Volume, by material and method

tetragonal spinel LiZnNbO4. Calculations give 11.58 Å³/atom with SevenNet-0 (machine-learned potential), 10.96 Å³/atom with GGA-PBEsol and 11.01 Å³/atom with r²SCAN. Experiment gives 11.07 Å³/atom (293 K, diffraction) and 11.09 Å³/atom (diffraction).

C10H4Br4N2 (Cc). Calculations give 14.9 Å³/atom with rVV10, 15.1 Å³/atom with PET-MAD-S 1.6+D3(BJ) (machine-learned potential) and 14.9 Å³/atom with r2SCAN+rVV10. In the lab it is 15.21 Å³/atom (110 K, diffraction).

MnSeO3 (P21/c). Calculations give 14.48 Å³/atom with r2SCAN+U. In the lab it is 14.35 Å³/atom (293 K, diffraction).

K2TeOF4 (Cmcm). Calculations give 17.87 Å³/atom with GGA-PBEsol, 19.37 Å³/atom with PET-OMat-S (machine-learned potential) and 17.33 Å³/atom with r²SCAN. In the lab it is 17.95 Å³/atom (diffraction).

Cs2PoI6 (Fm-3m). Calculations give 44.66 Å³/atom with GGA-PBEsol, 48.01 Å³/atom with r²SCAN and 49.04 Å³/atom with HSE. Measurements give 45.52 Å³/atom (diffraction).

UCo5 (R-3m). Calculations give 13.13 Å³/atom with r²SCAN. In the lab it is 13.32 Å³/atom (diffraction).

C14H18O12S2Zn (P-1). Calculations give 9.11 Å³/atom with r2SCAN+rVV10. Measurements give 9.61 Å³/atom (295 K, diffraction).

dufrénoysite (Pb2As2S5). Calculations give 24.86 Å³/atom with r²SCAN and 23.76 Å³/atom with r2SCAN+rVV10. Experiment gives 23.64 Å³/atom (diffraction).

defect chalcopyrite HgGa2S4 (I-4). Calculations give 23.11 Å³/atom with HSE, 21.43 Å³/atom with LDA and 22.88 Å³/atom with r²SCAN. Experiment gives 22.21 Å³/atom (diffraction).

Be2(BO3)(OH) (Pbca). Calculations give 8.19 Å³/atom with GGA-PBEsol, 8.51 Å³/atom with GGA-PBE and 7.81 Å³/atom with LDA. In the lab it is 8.25 Å³/atom (diffraction), 8.26 Å³/atom (diffraction) and 8.27 Å³/atom (diffraction).

C8H8Cl2N4 (P-1). Calculations give 10.34 Å³/atom with r2SCAN+rVV10. Experiment gives 10.74 Å³/atom (120 K, diffraction).

NiCl2·6H2O (C2/m). Calculations give 9.08 Å³/atom with r2SCAN+U+rVV10. Measurements give 9.51 Å³/atom (100 K, diffraction), 9.55 Å³/atom (diffraction) and 9.38 Å³/atom (4 K, diffraction).